Task: estimate the hybrid DFT (HSE06) result for Ta$_{4}$AlC$_{3}$ MAX phase (remark: the same as without the splitting, since it is a metal in HSE06).
Answer: frequency of the highest optical mode at Γ with LO–TO splitting 732 cm⁻¹

Q: What does optB88-vdW give for monoclinic KSi$_{2}$P$_{3}$ (space group C2/c)?
A: The volume is 23 Å³ per atom.
Experimentally, KSi2P3 (C2/c) has a volume of 22.44 Å³/atom (296 K, diffraction).

Q: What does MS2 give for B20 PtAl (space group P213)?
A: The E$_{form}$ is -1.1 eV/atom.
Experiment gives PtAl (P213) a formation enthalpy of -199.9 kJ/mol (quoted from the de Boer and Pretorius compilations).

Task: estimate the RPBE result for cubic europium iron oxide (Eu$_{3}$Fe$_{5}$O$_{12}$) (space group Ia-3d).
Answer: Eu spin moment 6.18 μB and Fe spin moment 3.59 μB

Task: estimate the RPBE result for ureyite (NaCrSi$_{2}$O$_{6}$).
Answer: elastic tensor component C$_{33}$ 258 GPa, elastic tensor component C$_{44}$ 66.0 GPa and elastic tensor component C$_{66}$ 83.7 GPa

Task: estimate the PET-MAD, harmonic, on a structure that the potential relaxed and DFT didn't result for cubic SiP$_{2}$O$_{7}$ (space group Pa-3) (remark: without LO-TO splitting).
Answer: highest optical phonon frequency at Γ 1315 cm⁻¹
Experiment gives it a highest zone-centre phonon of 1234 cm⁻¹ (cubic, polycrystal, Ag mode, Raman spectroscopy).

Task: estimate the vdW-DF3-opt2 result for orthorhombic Ho-Au compound HoAu$_{3}$ (space group Pmmn).
Answer: E$_{form}$ -0.8 eV/atom

Q: What does optB86b-vdW give for GdMnO3 (space group Pnma)?
A: The volume is 11 Å³ per atom.
Experiment gives it a volume of 11.59 Å³/atom (diffraction).